Computed values

## Cs3P2I9 (space group #164)
r2SCAN+rVV10 results
ρ: 4.76 g/cm3
signed distance to the hull of all other phases (positive above): 6 meV atom⁻¹
energy of cohesion: 2.45 eV per atom

## KZnSb (space group #129)
r2SCAN+rVV10 results
volume: 28.1 A^3/atom
lab value: KZnSb (P63/mmc): volume 31.24 Å³/atom (diffraction)

## TmRu2Ge2 (space group #139)
r2SCAN meta-GGA results
modulus of elasticity in shear: 63 GPa
modulus of elasticity: 167 GPa

## (H3O)2HfF6 (space group #164)
HSE06 hybrid DFT results
theoretical Eg^dir: 9.47 eV

## LuCuS2 (space group #62), V(Cu) (q = 0)
r2SCAN meta-GGA results
total magnetic moment difference (cell with one vacancy minus perfect cell): 0.00 Bohr magnetons

## Cu2CdSiSe3S (space group #31)
r2SCAN meta-GGA results
ρ: 5.18 g/cm3
signed distance to the hull of all other phases (positive above): 5 meV atom⁻¹
energy of cohesion: 3.52 eV per atom

## ZnSc4N3 (space group #194)
r2SCAN meta-GGA results
bulk modulus B: 138 GPa

## Hg2CdSe3 (space group #9)
r2SCAN meta-GGA results
ρ: 7.10 g/cm3
signed distance to the hull of all other phases (positive above): 8 meV atom⁻¹
energy of cohesion: 2.02 eV per atom
electronic density of states at the Fermi level N(EF): 0.00 per eV per atom

## Zn8GaSi7Sb16 (space group #82), (213) surface
r2SCAN meta-GGA results
surface energy: 0.67 J m-2

## Ba4Pd (space group #10)
r2SCAN+rVV10 results
modulus of elasticity in shear: 6 GPa
modulus of elasticity: 14 GPa

## Ca3Bi2O (space group #55), (110) surface
r2SCAN+rVV10 results
vacuum work function: 3.80 eV

## AlSb (space group #216)
DD-r2SCANH with spin-orbit coupling results
DD-r2SCANH minimum direct gap minus fundamental gap: 0.56 eV

## Y8TcSi7O28 (space group P1)
HSE06 hybrid DFT results
theoretical band gap: 2.52 eV

## TbInGe2O7 (space group #15)
r2SCAN meta-GGA results
E_f: -2.33 eV per atom

## CuCdAlS3 (space group #8), P(S)
the study of a defect (r2SCAN, against HSE06's band edges) results
defect formation energy (DFE) with EF at the center of the band gap, under defect-favoring growth conditions: 0.93 eV

## Zn4Cr3P8O28Se (space group P1)
r2SCAN+U results
remark: the magnetic order is undecided
net magnetic moment μ: 0.09 μB per atom

## Cu7Au3 (space group #12)
r2SCAN meta-GGA results
ρ: 12.89 g/cm3
signed distance to the hull of all other phases (positive above): 6 meV atom⁻¹
energy of cohesion: 3.78 eV per atom
electronic density of states at the Fermi level N(EF): 0.27 per eV per atom

## TiRh3Zn2 (space group #164), (10-12) surface
r2SCAN+rVV10 results
surface energy: 2.38 J m-2

## Gd11InAl20O48 (space group #22)
r2SCAN meta-GGA results
E_f: -3.45 eV per atom

## Mn2V3O8 (space group #29), (010) surface, on: anion
r2SCAN+U results
H adsorption energy at an anion site: -0.73 eV

## Al (space group #194), (0001) surface
r2SCAN meta-GGA results
vacuum work function: 4.20 eV
lab value: Al (fcc, Fm-3m): work function 4.08 eV

## Pr4C2Br5 (space group #12)
r2SCAN+rVV10 results
volume: 27.3 A^3/atom

## Ta2Pd3Se8 (space group #55)
r2SCAN meta-GGA results
ρ: 7.12 g/cm3
signed distance to the hull of all other phases (positive above): -47 meV atom⁻¹
energy of cohesion: 4.44 eV per atom

## La3As2Se (space group #71)
r2SCAN+rVV10 results
bulk modulus B: 74 GPa